Computed values

Task: estimate the HSE06+D3(BJ) result for Pt2NbS3Se3 (P3m1).
Answer: volume per atom 19 Å³/atom

Task: estimate the r²SCAN result for monoclinic barium carbonate.
Answer: volume per atom 16 Å³/atom
Experimentally, BaCO3 (Pnma) has a volume of 15.19 Å³/atom (diffraction).

Q: What does PET-OMat-S (machine-learned potential) give for IrKSe2 (R3m)?
A: The volume per atom is 24 Å³/atom.

Q: What does MACE-MPA-0 (machine-learned potential) give for Sn2Ge4Si3C3 (P1)?
A: The volume per atom is 18 Å³/atom.

Task: estimate the vdW-DF-C09 result for MgCd2S3 (I-4m2) (+0.5% uniaxial strain along [001]).
Answer: volume per atom 24 Å³/atom

Q: What does HSE give for Al3InSb4 (Cm)?
A: The volume per atom is 31 Å³/atom.

Q: What does optPBE-vdW give for KS (P63/mmc)?
A: The volume per atom is 30 Å³/atom.

Task: estimate the PET-MAD-S 1.6 (machine-learned potential) result for copper cadmium germanium sulfide (Cu2CdGeS4) (I-42m).
Answer: volume per atom 20 Å³/atom
As measured, Cu2CdGeS4 (Pmn21) has a volume of 19.85 Å³/atom (diffraction).